DFT results

Formula  Space group  Case  Functional  Remark  Result  measured
Ir2Ti3Ge3  P-62m  -  r2SCAN meta-GGA  -  mean density of states in a window of roughly ±0.2 eV centred on EF 0.690 states/eV per atom  -
ordered Ge0.8Si0.2  C2/m  -  r2SCAN meta-GGA  -  enthalpy of formation 0.0 eV/atom  -
SnSi2Ge3  P-4m2  V(Si)^{0} center (site 2 of 2), 24-atom cell, μi = μi(pure element)  SevenNet-l3i5 (machine-learned potential)  -  formation energy E_f 0.8 eV  -
Sn2TiO4  P42/mbc  C substituting for O (next to 1 Sn and 2 Ti), 1 in 16  HSE06 hybrid DFT  doubtful  calculated maximum gap around the Fermi energy 0.755 eV  undoped Sn2TiO4 (P42/mbc): band gap 1.5 eV (powder, surface photovoltage spectroscopy)
LaZnSbS  R-3m  P substituting for Sb, 1 in 8  MACE-MPA-0 (machine-learned potential)  -  substitution energy -0.1 eV  -
Ga2V4BC  Pm  -  RPA@r2SCAN  -  enthalpy of mixing ΔH_mix from the R3m end members V2GaC and V2GaB -12.04 meV per atom  -
monoclinic Ga2S3  -  Re(Ga) center (site 2 of 2), 1 of 12 replaced  WC  doubtful: it includes the strain energy of another functional's geometry  substitution energy 3.4 eV  -
NiAs-type TiS  -  Mg(Ti) center, 1 of 18 replaced  DFT (PBEsol)  -  substitution energy 1.5 eV  -
GeAs2Te4  R-3m  -  r2SCAN+rVV10  -  cell length a 4.086 Å; lattice constant c 40.27 Å  a = 4.083, c = 40.38 Å (trigonal)
SnGe4Se4Te  Cm  -  r2SCAN meta-GGA  -  calculated maximum gap around the Fermi energy 0.277 eV; calculated electronic gap between occupied and empty levels 0.277 eV  -
Cd3B2O6  P-1  V(Cd)^{0} center (site 3 of 3), 44-atom cell, μi = μi(pure element)  r2SCAN meta-GGA  -  formation energy E_f 5.4 eV  -
CuNi6Al  P4/mmm  -  DFT (PBEsol)  -  average volume per atom 11 Å³/atom  -
MgB2F8  C2/m  V(F)^{0} center (site 1 of 3), supercell of 33 atoms  optB88-vdW  -  calculated maximum gap around the Fermi energy 4.227 eV; calculated electronic gap between occupied and empty levels 1.980 eV  -
Ga4Mg6Ba  P-6m2  V(Ga)^{0} center (9-fold site), 33-atom cell, μi = μi(pure element)  r2SCAN+SOC  -  formation energy E_f 1.7 eV  -
SiS  Cmc21  sheet, 2 layers  MS-B86bl  -  ionization energy 5.0 eV  -
TaW5Mo  Fmm2  -  DFT (PBEsol)  -  enthalpy of formation 0.0 eV/atom  -
(010) Zn3Hg2S2Te3 surface  Imm2  4.2 Å slab  MS0  -  ionization energy 4.7 eV  -
Hg2Nb3  I4/mmm  -  r2SCAN meta-GGA  -  calculated Eg 0.0 eV  -
A15 AuV3  -  Mg(Au) center, 1 of 8 replaced  r2SCAN meta-GGA  -  mean density of states in a window of roughly ±0.4 eV centred on EF 1.255 states/eV per atom  -
Ca2SrBa4  R-3m  -  HSE12s  -  mean density of states in a window of roughly ±0.4 eV centred on EF 1.248 states/eV per atom  -
4H-SiC  -  P(C) center (site 2 of 2), 1 of 16 replaced  r2SCAN meta-GGA  doubtful  substitution energy 3.2 eV  -
AlV2C MAX phase  P63/mmc  Cu(V) center, 1 of 16 replaced  rMS-RPBEl  doubtful: it includes the strain energy of another functional's geometry  substitution energy 2.5 eV  -
SnZnPAs  I212121  -  DFT (PBEsol)  -  bulk modulus B0 67 GPa  -
Zn3Au4Hf  Cmmm  -  r2SCAN meta-GGA  -  mean density of states in a window of roughly ±0.4 eV centred on EF 0.375 states/eV per atom  -